1. ZnAuIrZr (space group I4̄m2, no. 119): PET-OMat-S (machine-learned potential) (remark: without LO-TO splitting) ω_max(Γ) 207 1/cm
2. α-PbO2-type GeO₂, under biaxial strain of +1.5% in the (001) plane: rigid-ion Morse (force field) volume 9.5 Å3/atom [expt.: unstrained GeO2 (P42/mnm): volume 9.26 Å³/atom (diffraction)]
3. NiPtCo₂ (space group I4/mmm, no. 139), under biaxial strain of -3% in the (100) plane: PBEsol (remark: without LO-TO splitting) ω_max(Γ) 272 1/cm
4. Cd4MgZnSe5Te (space group Cm), -3% biaxial strain in the (001) plane, other dimensions held: r²SCAN0+SOC calculated minimum direct band gap 2.590 eV, strain energy 19.64 meV per atom, direction-averaged in-plane stress σip (positive for tension) -3.966 GPa